Ga2S3 (R-3c) | HSEsol | calculated smallest direct gap 1.808 eV [experiment: Ga2S3 (Cc): band gap 3.2 eV]
TiNbMo$_2$ (#225) | r2SCAN | volume 16 Å³ per atom
rock-salt SrO (Fm-3m) | SCAN | volume 17 Å³ per atom [experiment: volume 14.99 Å³/atom (diffraction)]
WRuN (#160) | r2SCAN | resistivity times mean free path, ρλ (in the basal plane) 10.55 10⁻¹⁶ Ω m² | resistivity times mean free path, ρλ (along c) 20.09 10⁻¹⁶ Ω m²
trilithium antimonide (Li$_3$Sb) (#225), -1.6% uniaxial strain parallel to [110] | HSE06@PBE | calculated band gap 1.1 eV [experiment: unstrained Li3Sb (β, Fm-3m): band gap 1.25 eV]
OsSe2 (Pa-3) | PET-OMAD-S (machine-learned potential) | volume 17 Å³ per atom [experiment: volume 17.52 Å³/atom (diffraction)]
Cs3RbBr4 (Pm-3m) | LDA | calculated band gap 4.2 eV
sphalerite zinc monoselenide | vdW-DF-cx | volume 23 Å³ per atom [experiment: volume 22.55 Å³/atom (diffraction)]
VWCS (#160) | PET-MAD-S 1.6 (machine-learned potential) | volume 13 Å³ per atom
wurtzite AlN (P63mc) | LAK | hole mass (harmonic mean over directions) 0.708 m_e
calcium carbodiimide (CaCN$_2$) (#166), under an applied pressure of 10 GPa | HSE06@PBE | calculated band gap 5.1 eV
zincblende zinc telluride, under an applied pressure of 4 GPa | HSE06@PBE | calculated band gap 2.6 eV [experiment: ZnTe (F-43m) at ambient pressure: band gap 2.26 eV (298 K)]
NaCl-type lanthanum monosulphide, ε$_{biax}$ = +3% in the (001) plane | PET-MAD-S 1.6 (machine-learned potential) | volume 27 Å³ per atom [experiment: unstrained LaS (Fm-3m): volume 24.24 Å³/atom (diffraction)]
LaRbSe2 (R-3m), on the lattice of RbLaS2 | HSEsol | calculated smallest direct gap 3.027 eV
PbBr2 (Fm-3m) | PBEsol | Poisson's ratio (Hill average) 0.373 | longitudinal speed of sound in a polycrystal 2.843 km/s | transverse speed of sound in a polycrystal 1.279 km/s | elastic Debye temperature 135.2 K
magnesium monosulfide (MgS) (#186) | PET-OMAD-S (machine-learned potential) (remark: without LO-TO splitting) | highest zone-center phonon frequency 386 cm⁻¹ [experiment: MgS (Fm-3m): highest zone-centre phonon 240 cm⁻¹ (infrared spectroscopy)]
PbHCl (P4/nmm), on the lattice of PbFCl | PBE0@PBE | calculated band gap 3.1 eV
face-centered cubic palladium | r2SCAN | resistivity at 300 K 10 μΩ cm [experiment: resistivity 10.2 μΩ cm (fcc, 298 K)]
B1 calcium monoselenide | PBE0@PBE | calculated band gap 3.8 eV [experiment: band gap 3.85 eV]
TiSiC$_2$ (#156), +0.75% uniaxial strain parallel to [11-20] | PBEsol | hole mass (harmonic mean over directions) 0.327 m_e | shear modulus (Hill average) 77.59 GPa | Young's modulus (Hill average) 202.9 GPa | energy relative to the unstrained cell 0.464 meV/atom | uniaxial stress, positive in tension 1.761 GPa
CaMg2Bi2 (P-3m1) | HSE06 | calculated smallest direct gap 1.090 eV
NiRhAl$_2$ (#123) | PBEsol | density of states within about 0.2 eV of the Fermi level 0.414 states/eV per atom | mean Fermi velocity 4.836 10⁵ m/s | shear modulus (Hill average) 85.83 GPa | Young's modulus (Hill average) 223.9 GPa | elastic constant C11 265.6 GPa | elastic constant C12 146.3 GPa
rocksalt strontium monoselenide (#225) | PET-OMAD-S (machine-learned potential) (remark: without LO-TO splitting) | highest zone-center phonon frequency 135 cm⁻¹ [experiment: zone-centre TO phonon 141 cm⁻¹]
GeSi$_3$ (#156), -1% uniaxial strain parallel to [0001] | PBEsol+SOC | calculated smallest direct gap 0.507 eV